Computed values

MACE-MPA-0 (machine-learned potential) run on D022-Ga3Ti (I4/mmm, no. 139), (100) facet, d_slab = 5.6 Å finished: surface formation energy = 1.33 J m-2
SevenNet-l3i5 (machine-learned potential) run on AuPt (P4/mmm, no. 123) finished: atomic volume = 16.7 Å^3/atom
PBE run on ZnTe (F-43m), (110) surface, 6.4 Å film finished: CBM depth below vacuum = 3.37 eV; vs expt.: ZnTe (F-43m): electron affinity 3.5 eV (300 K)
MEAM (force field) run on fcc Mg, (001) facet, d_slab = 15.8 Å finished: surface formation energy = 0.80 J m-2; vs expt.: Mg (P63/mmc): mean surface energy 0.79 J/m²
PBEsol run on MgCdGe2As4 (I-4) finished: incompressibility = 60 GPa
HSE06@PBE run on AlGaInP3 (Imm2, no. 44), (010) facet, d_slab = 4.0 Å finished: CBM depth below vacuum = 3.45 eV
PBEsol run on PdPtZn2 (Pmmm, no. 47), (110) facet, d_slab = 4.4 Å finished: mean nearest-neighbor separation = 2.598 Å, vertical distance between the film's topmost and bottommost nuclei = 2.485 Å, minimum atomic pair distance r_min = 2.594 Å
r2SCAN run on SnGeSe4, sheet finished: ionization energy = 6.11 eV
PBE run on cinnabar-type HgTe, (10-10) facet, d_slab = 6.8 Å (remark: doubtful) finished: mean nearest-neighbor separation = 2.746 Å
PBE run on Ga3AlN4 (P3m1), neutral N vacancy (site 3 of 4), 32-atom cell finished: average nearest-neighbor outward relaxation at the defect site = -0.021 Å, max. displacement of host atoms = 0.162 Å
PBEsol run on O3SiZn (R32, no. 155), neutral silicon vacancy (V_Si), 40-atom supercell (remark: doubtful: the moment doesn't fit the electron count, so bands are partly filled on this k-mesh) finished: M_tot per cell = 1.847 μ_B, max. atomic spin moment ms = 0.218 μ_B
MACE-MPA-0 (machine-learned potential) run on Cu3InO2 (R-3m, no. 166) finished: atomic volume = 16.0 Å^3/atom
r2SCAN run on AuRb (Pm-3m, no. 221), cadmium on the gold site (Cd_Au), site fraction 1/16 finished: cell parameter a = 4.112 Å, ⟨dNN⟩ (dopant site, 8-fold coordination) = 3.712 Å, volumetric strain based on volume per atom = 0.993 %
PBEsol run on Ca3O6W (P21/c, no. 14) finished: formation energy from the elements = -2.91 eV per atom; vs expt.: formation enthalpy -2933 kJ/mol (298 K)
PBEsol run on CoGeNiSi (P21/m, no. 11) finished: atomic volume = 12.3 Å^3/atom
vdW-DF2 run on GaAlPSb (R3m) finished: mean density of states in a window of roughly ±0.4 eV centred on EF = 0.052 states/eV per atom
HSE06@PBE run on Cl6Cs2InLi (P4/mmm, no. 123) finished: calculated Eg = 2.29 eV
r2SCAN run on 6R-CaSi2 (R-3m, no. 166), cadmium on the calcium site (Cd_Ca), site fraction 1/8 finished: mean density of states in a window of roughly ±0.4 eV centred on EF = 0.171 states/eV per atom
PBE run on IPZn2, neutral zinc vacancy (V_Zn) (3-fold site) in a sheet, 36-atom supercell (remark: doubtful) finished: workfunction = 4.13 eV
TPSS run on beta-GaInO3, (001) facet, d_slab = 11.8 Å (remark: doubtful: it includes the strain energy of another functional's geometry) finished: surface formation energy = 1.37 J m-2
rev-vdW-DF2 run on CGe6Si (P3m1, no. 156), gallium on the germanium site (Ga_Ge) (site 3 of 6), site fraction 1/24 (remark: doubtful: it includes the strain energy of another functional's geometry) finished: substitutional energy = 0.07 eV
r2SCAN run on WMoN2 (P3m1), neutral W vacancy (site 1 of 2), 32-atom cell, from the pure elements finished: energy of formation = 0.31 eV
PBE run on Sc2O3 (P-3m1), (0001) surface, 16.6 Å film finished: calculated Eg = 3.73 eV; vs expt.: bulk Sc2O3 (Ia-3): band gap 6.3 eV
SevenNet-l3i5+D3(BJ) (machine-learned potential) run on Mo3Se6Te2W (Pm, no. 6) finished: GH = 17.54 GPa, E_VRH = 46.97 GPa, Poisson's ratio (Voigt–Reuss–Hill average) = 0.339